Computed values

DFT (r2SCAN) gives the (11-20) surface of B3N2P [P3m1] (5.5 Å film) an ionization potential of 5.39 eV.
DFT (PBE) predicts that monoclinic ordered Ge$_{0.5}$Si$_{3.5}$C [#8] has a heat of formation of 0.18 eV per atom.
r²SCAN+rVV10 gives a substitutional tungsten impurity at the niobium site (WNb) in tetragonal TaNb$_{2}$Co$_{3}$ [#123] (1 out of 8) a density of electronic states g(E) within roughly 0.4 eV on either side of the Fermi level of 0.500 states/eV per atom, a spin polarisation near the Fermi level of 38.26 %, a net spin magnetic moment per cell of 22.55 Bohr magnetons and a maximum local spin moment of 1.728 Bohr magnetons.
r²SCAN+rVV10 gives a two-dimensional structure of rhombohedral La$_{2}$GeBr$_{2}$ [#166] (1-layer slab) an ionization potential of 4.90 eV.
DFT (r2SCAN) predicts that the (001) surface of AuSn2Sb2 [C2/c] (13.0 Å film) has a calculated band gap of 0.00 eV.
RPBE gives the (010) surface of YTaO4 [P21/c] (4.9 Å film) (remark: doubtful: it includes the strain energy of another functional's geometry) a surface energy of 0.41 J/m^2.
DFT (PBE) gives a substitutional germanium impurity at the silicon site (GeSi) (next to 4 Si and 4 Zr) in orthorhombic ZrSi$_{2}$ (zirconium disilicide) [#63] (dopant: Ge, 12.5%) (remark: doubtful: the k-mesh, or the interpolation on it, may be too coarse) a density of electronic states g(E) within roughly 0.4 eV on either side of the Fermi level of 0.263 states/eV per atom.
DFT-LDA predicts that the (11-20) surface of NaNCO [R3m] (6.9 Å film) has an electron affinity (EA) of 1.93 eV.
DFT (r2SCAN) predicts that a neutral Mn-on-Ni antisite in Ni4Mn3Al [Im-3m] (32-atom cell, from the pure elements) (remark: doubtful: it includes the strain energy of another functional's geometry) has a defect formation enthalpy ΔH$_{f}$ of 1.63 eV.
PBE0@PBE predicts that a (110)-oriented orthorhombic ordered Sn$_{0.5}$Si$_{0.5}$O$_{2}$ surface [#20] (d$_{slab}$ = 15.3 Å) has an electron affinity (EA) of 4.96 eV.
DFT-LDA predicts that the (11-20) facet of rhombohedral MgSiN$_{2}$ (magnesium silicon nitride) [#166] (d$_{slab}$ = 5.7 Å) has an ionization potential of 4.97 eV.
DFT (PBE) predicts that rhombohedral Hf$_{4}$N$_{3}$ [#160] has a heat of formation of -1.49 eV per atom.
DFT (PBE) predicts that the (100) surface of RhGe [Pnma] (5.7 Å film) has a vacuum work function of 4.74 eV.
DFT (PBE) gives the (0001) facet of hexagonal K$_{3}$P (potassium phosphide) [#194] (d$_{slab}$ = 15.2 Å) an ionization potential of 2.10 eV.
PET-MAD-S 1.6 (machine-learned potential) predicts that a substitutional nitrogen impurity at the carbon site (NC) in trigonal Si$_{2}$CGe [#156] (1 out of 9) has a substitutional energy of 0.34 eV.
Experiment gives bulk TiO2 (anatase, I41/amd) a smallest direct gap of 3.5 eV. DFT-LDA gives a (001)-oriented titanium dioxide-II surface (d$_{slab}$ = 7.3 Å) a calculated minimum direct band gap of 2.126 eV.
MS2 predicts that trigonal Al$_{5}$GaAs$_{6}$ [#157] has a calculated band gap of 1.71 eV.
DFT (PBEsol) gives a substitutional tin impurity at the aluminum site (SnAl) in 2H delafossite silver aluminate (1 out of 8) (remark: doubtful) a substitutional energy of 5.42 eV.
DFT (r2SCAN) predicts that the (11-20) surface of Ti4C3N [R-3m] (7.6 Å film) has a density of electronic states g(E) within roughly 0.2 eV on either side of the Fermi level of 0.298 states/eV per atom.
In experiments on Mg0.5Zn0.5O (alloy), the band gap is 4.5 eV (film). DFT (r2SCAN) predicts that a (11-20)-oriented trigonal ordered Mg$_{0.5}$Zn$_{0.5}$O surface [#156] (d$_{slab}$ = 9.8 Å) has a calculated band gap of 2.60 eV.
PBE+D3(BJ) predicts that a two-dimensional structure of ordered Al$_{0.25}$Ga$_{0.75}$Se$_{0.5}$S$_{0.5}$ (remark: doubtful) has an electron affinity (EA) of 3.65 eV.
DFT (PBEsol) predicts that a substitutional sulfur impurity at the nitrogen site (SN) in rhombohedral InBNSb [#160] (1 out of 7) has a density of electronic states g(E) within roughly 0.4 eV on either side of the Fermi level of 0.144 states/eV per atom.
DFT (PBEsol) predicts that a neutral vacant silicon site (VSi) in hexagonal TaSiC$_{2}$ [#186] (pure-element reservoirs, 32-atom supercell) has a defect formation enthalpy ΔH$_{f}$ of 4.52 eV.
MACE-MPA-0 (machine-learned potential) gives tetragonal BaEuO$_{2}$ [#123] a Voigt–Reuss–Hill shear modulus of 45.54 GPa, an E$_{VRH}$ of 113.4 GPa, an energy of mixing ΔE$_{mix}$ (reference states: EuO and BaO, both in space group Fm-3m) of 95.51 meV/atom, a Poisson's ratio (Hill) of 0.245, a longitudinal sound speed in the polycrystalline material of 4.447 km/s and a polycrystalline shear wave velocity of 2.583 km/s.
DFT (PBEsol) gives a (001)-oriented film of Hf$_{2}$Au (approximately 12 Å thick) a vacuum work function of 4.11 eV.
SevenNet-l3i5 (machine-learned potential) gives a neutral fluorine interstitial defect (F$_\text{i}$) in orthorhombic ordered Ge$_{0.25}$Si$_{0.75}$O$_{2}$ [#65] (pure-element reservoirs, 24-atom supercell) a defect formation enthalpy ΔH$_{f}$ of 3.83 eV.
PET-OMat-S (machine-learned potential) predicts that trigonal PdNiIn$_{3}$ [#156] has a heat of formation of -0.30 eV per atom.
r²SCAN+SOC gives a (110)-oriented tetragonal Ti$_{2}$AgCu surface [#99] (d$_{slab}$ = 8.9 Å) (remark: doubtful: it includes the strain energy of another functional's geometry) a surface energy of 1.88 J/m^2.
PBE0 gives cubic ordered Al$_{0.25}$Ga$_{0.75}$P [#215] (remark: doubtful: it includes the strain energy of another functional's geometry) an energy of mixing ΔE$_{mix}$ (reference states: AlP and GaP, both in space group F-43m) of 2.048 meV/atom.
LDA+U predicts that tetragonal ordered PbHf$_{0.5}$Ti$_{0.5}$O$_{3}$ [#87] (remark: doubtful) has a reciprocal of the direction-averaged inverse hole effective mass of 0.673 m_0.
As measured, SiO2 (P3221) has an optical gap of 8.5 eV (the onset of absorption, not the exciton's peak, at 80 K, by optical absorption, on a single crystal). HSE06@PBE gives a substitutional fluorine impurity at the oxygen site (FO) in alpha-quartz silica [#154] (1 out of 18) a calculated largest E$_{g}$ near the Fermi energy of 3.225 eV, a calculated HOMO-LUMO energy gap ΔE$_{HL}$ of 2.906 eV, a net spin magnetic moment per cell of 1 Bohr magnetons and a maximum local spin moment of 0.293 Bohr magnetons.
PET-OMAD-S (machine-learned potential) gives neutral interstitial nitrogen (N$_\text{i}$) in hexagonal ordered Ta$_{0.5}$Nb$_{0.5}$N [#187] (pure-element reservoirs, 32-atom supercell) a defect formation enthalpy ΔH$_{f}$ of 3.99 eV.